L12 ScAl3 [Pm-3m] was studied in r²SCAN, where its shear modulus G equals 80 GPa and its Young modulus equals 186 GPa. In the lab, ScAl3 (Pm-3m) shows a shear modulus of 68 GPa and a Young's modulus of 166 GPa (L1_2, 298 K).

Zn5Se4S [R3m] was studied in r2SCAN+rVV10, where its shear modulus G equals 31 GPa and its Young modulus equals 80 GPa.

Ag2CdSnSe3S [Cm] was studied in r2SCAN+rVV10, where its shear modulus G equals 12 GPa and its Young modulus equals 33 GPa.

Within r²SCAN, the manganese cobalt gallium germanide Mn2Co4GaGe [R-3m] is found to have a shear modulus G of 108 GPa and a Young modulus of 275 GPa.

Hg2ZnS3 [Cmc21] was studied in r²SCAN, where its shear modulus G equals 20 GPa and its Young modulus equals 55 GPa.

Within r²SCAN, TiSn9O20 [C2/m] is found to have a shear modulus G of 100 GPa and a Young modulus of 259 GPa.

Within r²SCAN, the hafnium iron boride HfFe3B2 [P6/mmm] is found to have a shear modulus G of 130 GPa and a Young modulus of 329 GPa.

columbite-type NiV2O6 [Pbcn] was studied in r2SCAN+U, where its shear modulus G equals 75 GPa and its Young modulus equals 196 GPa.

Within r2SCAN+rVV10, OsSbS [P21/c] is found to have a shear modulus G of 110 GPa and a Young modulus of 271 GPa.

Within r2SCAN+rVV10, SnTaS2 [P63/mmc] is found to have a shear modulus G of 33 GPa and a Young modulus of 87 GPa.

Within r2SCAN+U, ScVO3 [Ibca] is found to have a shear modulus G of 87 GPa and a Young modulus of 228 GPa.

Within r²SCAN, the sodium aluminum phosphide NaAlP [C2/m] is found to have a shear modulus G of 23 GPa and a Young modulus of 59 GPa.